With r2SCAN, we obtain for TaWMoN3 (space group R3) a ρ(300 K) of 33.9 uOhm cm.

Calculations on Cu2TlAlS3Se (space group P1) with PBEsol yield an E_form of -0.50 eV/atom.

Calculations on Sn3Cu2In (space group P-6m2) with r2SCAN yield an E_form of 0.24 eV/atom.

Calculations on K4Cu4SeS3 (space group Imm2) (-2.4% biaxial strain in the (010) plane) with DD-RSH-CAM yield a theoretical lowest direct band-gap energy E_dir of 1.974 eV.

With HSE06, we obtain for CsI2 (space group C2/m) ([010]–[100] shear strain: +2.25%) a theoretical lowest direct band-gap energy E_dir of 2.634 eV, an elastic strain energy of 0.233 meV per atom and a σ_shear of 0.054 GPa.

Calculations on AuAlSiSe4 (space group I-4) with r2SCAN yield an atomic volume of 24.2 A^3/atom.

Calculations on Ni3Sn4 (space group C2/m) (at 10 gigapascals) with LDA yield an atomic volume of 15.8 A^3/atom. In experiments on Ni3Sn4 (C2/m) at ambient pressure, the volume is 17.86 Å³/atom (diffraction).

With PET-MAD-S 1.6 (machine-learned potential), we obtain for TaW2MoP4 (space group Amm2) a lowest zone-center optical phonon frequency (negative if imaginary) of 108.3 cm-1.

With HSE06, we obtain for L1₁-ordered PtCu (at 9 gigapascals) a density of states within about 0.2 eV of the Fermi energy of 0.285 states/eV per atom and a mean Fermi velocity ⟨v_F⟩ of 10.88 10⁵ m/s.

Calculations on stannite Cu2ZnSiTe4 with GLLB-SC yield a theoretical lowest direct band-gap energy E_dir of 0.909 eV. Measurements on Cu2ZnSiTe4 (I-42m) find a band gap of 1.47 eV (tetragonal).

Calculations on YZr2Pt2Rh (space group I4mm) with LDA (remark: doubtful: it includes the strain energy of another functional's geometry) yield an enthalpy of mixing ΔH_mix from the P4/mmm end members YZr2Rh3 and YZr2Pt3 of 0.823 meV per atom.

With PET-MAD-S 1.6 (machine-learned potential), we obtain for Mg3Pd3Zn2 (space group Immm) a VRH shear modulus G of 35.39 GPa, a polycrystalline Young's modulus (Hill) of 93.76 GPa, an isotropic Poisson ratio (VRH) of 0.325, a polycrystalline P-wave velocity of 4.399 km s⁻¹, a speed of sound (shear waves, polycrystal) of 2.241 km s⁻¹ and a θ_D^el of 300.5 K.

Calculations on antiperovskite Ca3SnO (space group Pm-3m) (-4.5% uniaxial strain along [111]) with AM05+SOC yield a lowest zone-center optical phonon frequency (negative if imaginary) of 109.3 cm-1.

With PBEsol, we obtain for CuZn2AlTe4 (space group I-42m) (remark: doubtful) a total (electronic + ionic) dielectric constant of 11.6.

Calculations on WHfTaC3 (space group Imm2) with r2SCAN+SOC yield a density of states within about 0.2 eV of the Fermi energy of 0.326 states/eV per atom.

Calculations on ordered GeSe0.5Te0.5 (space group R3m) with r2SCAN+rVV10 (remark: doubtful: the gap is so narrow that the bands may be inverted) yield a directionally averaged hole effective mass (harmonic mean) of 0.341 m0.